Crystal & Space group & System & Method & Remark & Result & measured \\
\hline
monoclinic B$_2$S$_3$ & P2$_1$/c, No. 14 & - & optB86b-vdW & - & a-axis lattice constant 3.921 Å; lattice parameter b 10.747 Å; length of lattice vector c 18.688 Å; unit cell parameter beta 98.17 deg & - \\
chalcopyrite CuGaS2 & I-42d & - & vdW-DF3-opt2 & - & B$_0$ 81 GPa & bulk modulus = 97 GPa \\
CaFe2O4-type SrIn$_2$O$_4$ & - & - & revTPSS & - & heat of formation -2.0 eV/atom & - \\
rutile FeF$_2$ & P4$_2$/mnm, No. 136 & - & B3LYP & - & calculated E$_{gap}$ 3.8 eV & - \\
Be$_3$Al$_2$Si$_6$O$_{18}$ beryl & - & - & HSE06 hybrid DFT & - & B$_0$ 186 GPa & bulk modulus = 176.57 GPa (beryl, single crystal, 298 K, adiabatic, sample of density 2.724 g/cm3, Hill average from single-crystal elastic constants, ultrasonic pulse) \\
D03 Fe$_3$Ga & Fm-3m, No. 225 & - & B3LYP & - & Fe spin moment 3.07 μB & ordered moment = 1.5 μB (for Fe, 298 K, site A) \\
CsDyZnTe$_3$ & Cmcm, No. 63 & - & vdW-DF2 & - & heat of formation -1.2 eV/atom & - \\
α-alane (AlH$_3$) & - & - & PET-OMat (a learned potential that was trained on PBE), at its own relaxed structure and not DFT's & - & heat of formation 0.0 eV/atom & formation enthalpy = -0.0295 eV/atom (hexagonal, 298 K) \\
pyrite-type PtSb$_2$ & Pa-3, No. 205 & - & r²SCAN0 & - & calculated min. direct gap 1.00 eV & smallest direct gap = 0.4 eV \\
La$_2$MgTiO$_6$ & P2$_1$/c, No. 14 & - & HSE06 hybrid DFT & - & calculated E$_{gap}$ 5.0 eV & - \\
olivine LiNiPO$_4$ & - & - & vdW-DF3-opt2 & without LO-TO splitting & ω$_{max}$(Γ) 1076 1/cm & - \\
Ba$_2$TiGe$_2$O$_8$ & Cmm2, No. 35 & - & r²SCAN+rVV10 & - & atomisation energy per atom 5.84 eV/atom & - \\
FeB-type YNi & - & - & rev-vdW-DF2 & - & mean atomic volume 20 A^3/atom & volume = 20.34 Å³/atom (diffraction) \\
Li2O & Fm-3m & on the r2SCAN structure & an optimally tuned hybrid & - & calculated E$_{gap}$ 8.4 eV & band gap = 8.0 eV \\
Cs$_2$AgVS$_4$ & Fddd, No. 70 & - & revPBE & - & mean atomic volume 35 A^3/atom & volume = 30.87 Å³/atom (diffraction) \\
ilmenite-type NiTiO$_3$ & - & - & HSE06 hybrid DFT & - & mean atomic volume 10 A^3/atom & volume = 10.11 Å³/atom (diffraction) \\
Sr-åkermanite (Sr2MgSi2O7) & P-421m & - & vdW-DF2 & - & mean atomic volume 15 A^3/atom & volume = 13.81 Å³/atom (293 K, diffraction) \\
Ti$_2$AlC MAX phase & - & - & optB88-vdW & - & mean atomic volume 14 A^3/atom & - \\
inverse spinel Fe$_2$TiO$_4$ & Imma, No. 74 & - & BEEF-vdW & - & heat of formation -1.9 eV/atom & Fe2TiO4 (ulvöspinel, Fd-3m): formation enthalpy = -1493.8 kJ/mol (298.15 K) \\
δ-CsPbI$_3$ & Pnma, No. 62 & - & r²SCAN-L & - & calculated E$_{gap}$ 2.8 eV & - \\
InPS$_4$ & I-4, No. 82 & - & BLYP & - & mean atomic volume 29 A^3/atom & volume = 23.87 Å³/atom (diffraction) \\
bismuthinite (Bi$_2$S$_3$) & - & - & revPBE & it relaxed far from the starting structure; the highest polar mode's & TO phonon frequency at Γ 295 1/cm & - \\
ErBiW$_2$O$_9$ & Pnma, No. 62 & - & GGA-PBEsol & - & mean atomic volume 13 A^3/atom & volume = 13.79 Å³/atom (293 K, diffraction) \\
L10 FePt & P4/mmm & - & vdW-DF3-opt2 & - & a-axis lattice constant 2.734 Å; length of lattice vector c 3.648 Å & a = 2.72, c = 3.72 Å (tetragonal, primitive tetragonal cell, X-ray powder diffraction) \\
γ-CuI & F-43m, No. 216 & - & B3LYP & - & mean atomic volume 30 A^3/atom & volume = 27.74 Å³/atom (diffraction) \\
Na$_2$CdSnS$_4$ & C2, No. 5 & - & HSE06, corrected for spin-orbit coupling & - & heat of formation -0.9 eV/atom & - \\
alpha-WCl$_6$ & - & - & LAK & - & a-axis lattice constant 6.123 Å; length of lattice vector c 16.742 Å & a = 6.088, c = 16.68 Å (α) \\
CoSb$_3$ skutterudite & - & - & vdW-DF2 & - & mean atomic volume 27 A^3/atom & volume = 23.05 Å³/atom (diffraction) \\
C15 ZrZn2 & Fd-3m & - & GGA-PBE & - & Zr spin moment 0.54 μB & - \\
monoclinic Ga$_2$O$_3$ & - & - & PBE0 & - & high-frequency dielectric constant 3.58 & electronic permittivity = 3.7 (from n squared) \\
orthorhombic LiGaSe$_2$ & - & - & GGA-PBE & - & mean atomic volume 24 A^3/atom & volume = 22.98 Å³/atom (diffraction) \\
ScAg$_2$ & I4/mmm, No. 139 & - & AM05 & - & a-axis lattice constant 3.501 Å; length of lattice vector c 8.831 Å & a = 3.519, c = 8.992 Å (MoSi2 type) \\